Computed values

At the DFT (PBE) level, HfZrTi2Mo2N6 (space group Pm, no. 6) shows an average DOS within approximately ±0.4 eV of the Fermi level of 0.359 states/eV per atom.
At the PBE0@PBE level, a two-dimensional (2D) nanosheet of Sb2SeTe2 (+1.5% uniaxial strain along a shortest lattice vector) shows a calculated band gap Eg of 1.66 eV.
According to SevenNet-l3i5 (machine-learned potential), Pb2BiNbO6 (space group P4/mmm, no. 123) has a volume per atom of 15.6 Å³/atom.
According to DFT (PBEsol), LuScAl2O6 (space group R3, no. 146) has a formation energy per atom of -3.36 eV/atom.
According to DFT (PBE), Ga3NO3 (space group R-3m, no. 166) (-1% uniaxial strain along [11-20]) has a mean transverse normal strain of 0.270 %.
At the DFT (PBEsol) level, zinc-blende AlP (space group F-43m) (+1.6% uniaxial strain along [110]) shows a theoretical density of 2.338 g/cc, an average distance from each atom to its closest neighbor of 2.368 Å, a minimum first-shell distance around Al of 2.368 Å, a longest Al bond length in the first coordination shell of 2.379 Å and a mean transverse normal strain of -0.428 %. As measured, unstrained AlP (cubic, F-43m) has a density of 2.4 g/cm³ (300 K).
According to rev-vdW-DF2, 3R-WS2 (space group R3m, no. 160) (+2% biaxial strain in the (10-10) plane) has a calculated Eg^dir of 1.777 eV. Experiment gives unstrained WS2 (3R, R3m) a smallest direct gap of 2.06 eV (77 K, A exciton transition energy, exciton binding not added).
At the DFT (PBE) level, Ba2PbSnO6 (space group P4/mmm, no. 123) (-1.5% uniaxial strain along [100]) (remark: doubtful) shows an average DOS within approximately ±0.2 eV of the Fermi level of 0.049 states/eV per atom.
According to DFT (r2SCAN), Ag3In (space group Cmmm, no. 65) (remark: doubtful: it includes the strain energy of another functional's geometry) has a formation energy per atom of 0.08 eV/atom.
At the DFT (PBEsol) level, ScInN2 (space group R-3m) shows an electron band mass of 0.69 m₀.
According to DFT (PBE), Ta2O5 (space group Cmmm) (+1% uniaxial strain along [010]) has a lattice parameter along the a axis of 3.845 Å, a lattice constant b of 13.27 Å, a c of 3.886 Å, a theoretical density of 7.402 g/cc, an average distance from each atom to its closest neighbor of 1.949 Å and a minimum first-shell distance around Ta of 1.920 Å. In experiments on unstrained Ta2O5 (phase not stated), the density is 8.24 g/cm³.
According to WC, B2 AgLa has an average DOS within approximately ±0.2 eV of the Fermi level of 1.055 states/eV per atom and a mean magnitude of the group velocity on the Fermi surface of 4.744 10⁵ m/s.
At the DFT (PBEsol) level, CuSbS2O8 (space group Pm, no. 6) (-1.6% biaxial strain in the (001) plane) shows a lattice parameter along the a axis of 4.680 Å, a lattice constant b of 6.543 Å, a c of 4.968 Å, a theoretical density of 4.159 g/cc, an average distance from each atom to its closest neighbor of 1.579 Å and a minimum first-shell distance around Cu of 1.972 Å.
At the MACE-MPA-0 (machine-learned potential) level, rock-salt GeS (space group Fm-3m) (remark: doubtful: it includes the strain energy of another functional's geometry) shows a total-energy difference E − E_Cmcm of 9.57 meV/atom.
At the DFT (PBEsol) level, ZrW3TiC5 (space group R3m, no. 160) (+2.4% biaxial strain in the (0001) plane) shows a strain perpendicular to the (0001) plane of -2.026 %.
At the WC level, Y2RhZn (space group P4/mmm) (+1.5% biaxial strain in the (001) plane) shows a calculated band gap Eg of 0.00 eV.
At the AM05 level, wurtzite ZnS shows a volume per atom of 19.4 Å³/atom. Experiment gives ZnS (P63mc) a volume of 19.81 Å³/atom (diffraction).
At the rev-vdW-DF2 level, CdSnS2 (space group P4/nmm) shows an average DOS within approximately ±0.2 eV of the Fermi level of 0.209 states/eV per atom.
At the DFT-LDA level, CdZn3F8 (space group C2/m, no. 12) shows an electron band mass of 0.42 m₀.
According to DFT (PBE), ScAl7N8 (space group Pm, no. 6) has a theoretical density of 3.234 g/cc, an average distance from each atom to its closest neighbor of 1.911 Å, a lattice parameter along the a axis of 5.513 Å, a lattice constant b of 3.174 Å, a c of 10.15 Å and a conventional-cell β of 90.06 °.
According to DFT (PBEsol), InB2N3 (space group Cmc21) (-1.5% biaxial strain in the (100) plane) has a wavenumber of the lowest-lying optical phonon at the Brillouin zone centre (negative if imaginary) of 82.92 cm⁻¹.
According to DFT (r2SCAN), Al2Sn2O7 (space group C2/m, no. 12) has a formation energy per atom of -2.22 eV/atom.
According to DFT (PBEsol), ScMg2Se3F (space group P-6m2, no. 187) (+3% biaxial strain in the (0001) plane, other dimensions held) has a calculated band gap Eg of 1.54 eV.
At the DFT (PBE) level, Ge2HfN4 (space group Pm, no. 6) shows an electron band mass of 0.29 m₀.